HfGeO4 [P-421m] by r2SCAN (remark: doubtful: two programs disagree under PBEsol) => direction-averaged lattice contribution to the thermal conductivity at room temperature 10.31 W m-1 K-1, lattice thermal conductivity κ⊥ (normal to c) at room temperature 9.536 W m-1 K-1, lattice thermal conductivity κL along c at room temperature 11.86 W m-1 K-1, average lattice thermal conductivity of the isotopically pure crystal at room temperature 10.40 W m-1 K-1
YBiO2I2 [P4mm] by MACE-MPA-0+D3(BJ) (machine-learned potential) (remark: without LO-TO splitting) => highest phonon wavenumber at q = 0 (without LO–TO splitting) 474 cm⁻¹
TiSi [P4/mmm], at the lattice parameters of TiAl by r2SCAN => density of states N(E) averaged over approximately EF ± 0.2 eV 0.538 states/eV per atom, intraband plasma frequency ωp (isotropic average) 5.230 eV, free-carrier plasma energy in the ab plane 5.398 eV, c-axis unscreened plasma energy 4.875 eV, ρ × λ (directional average) 10.94 10⁻¹⁶ Ω m², bulk resistivity × MFP, basal plane 10.54 10⁻¹⁶ Ω m²
HfSi2GeO8 [Cmm2], at 4.5 gigapascals by LDA => theoretical energy band gap 2.75 eV
Cd3ZnTe3S [Pmm2], -2% uniaxial strain along [001] by HSE06 => lowest optical phonon frequency at Γ (imaginary shown as negative) 34.62 cm⁻¹
SnSi3CGe3 [Pmm2] by LDA (remark: without LO-TO splitting) => highest phonon wavenumber at q = 0 (without LO–TO splitting) 728 cm⁻¹
In2Ga2Se3Te [Cm] by HSE06+D3(BJ) => electron effective mass m* 0.13 m₀
Pb2SnF8 [C2/m] by SevenNet-0 (machine-learned potential) => K0 39 GPa
full-Heusler TiCo2Ga, +3% (001) biaxial strain by LDA => magnetic moment per atom 0.07 Bohr magnetons per atom; vs expt.: unstrained TiCo2Ga (Fm-3m): saturation moment per atom 0.1875 μB
KMgPCl6 [P312], +1.2% (10-10) biaxial strain by PBEsol0 => theoretical min. direct gap 4.823 eV
FrPdO2 [Cmcm] by r2SCAN => density of states N(E) averaged over approximately EF ± 0.2 eV 0.675 states/eV per atom
Zr2WTa3 [R-3m] by PBEsol => theoretical energy band gap 0.00 eV
MgNi2P2 [I4/mmm] by PBEsol => formation enthalpy -0.63 eV atom⁻¹
Sc6RhP2 [P-62m] by optB88-vdW => volume per atom 19.2 A^3/atom
CuPt4 [I4/m] by EAM (force field) => K0 273 GPa
antifluorite Mg2Si, uniaxial strain ε = -1.2% along [001] by HSE06 (remark: without LO-TO splitting) => highest phonon wavenumber at q = 0 (without LO–TO splitting) 287 cm⁻¹; vs expt.: unstrained Mg2Si (Fm-3m): highest zone-centre phonon 267 cm⁻¹ (at 300 K)